Computed values

* alpha-WB (I41/amd): LAK orientation-averaged shear modulus G 208 GPa, polycrystalline Young's modulus E 522 GPa, isotropic Poisson's ratio 0.252, C11 578 GPa, C12 230 GPa, C13 236 GPa; vs measured: WB (β, orthorhombic Bf CrB-type, Cmcm): Young's modulus 608 GPa
* NdPO4 (P21/c): DFT-PBEsol orientation-averaged shear modulus G 60.4 GPa, polycrystalline Young's modulus E 156 GPa, isotropic Poisson's ratio 0.290, C11 267 GPa, C12 72.1 GPa, C13 75.9 GPa; vs measured: shear modulus 61 GPa (monazite), Young's modulus 164 GPa (polycrystal)
* matlockite-type BaClF (#129): DFT-PBEsol orientation-averaged shear modulus G 20.6 GPa, polycrystalline Young's modulus E 54.1 GPa, isotropic Poisson's ratio 0.312, C11 77.7 GPa, C12 27.4 GPa, C13 38.2 GPa; vs measured: C11 71.9 GPa (sound velocities), C12 28.2 GPa (sound velocities), C13 31.9 GPa (sound velocities)
* C (Fd-3m): optB88-vdW orientation-averaged shear modulus G 516 GPa, polycrystalline Young's modulus E 1107 GPa, isotropic Poisson's ratio 0.0717, C11 1050 GPa, C12 121 GPa, C13 121 GPa; vs measured: shear modulus 535 GPa (diamond, isotropic average), Young's modulus 1000 GPa (diamond, 298 K), Poisson's ratio 0.069 (isotropic average of measured elastic constants), C11 1076 GPa (diamond, 300 K), C12 125 GPa (cubic, single crystal)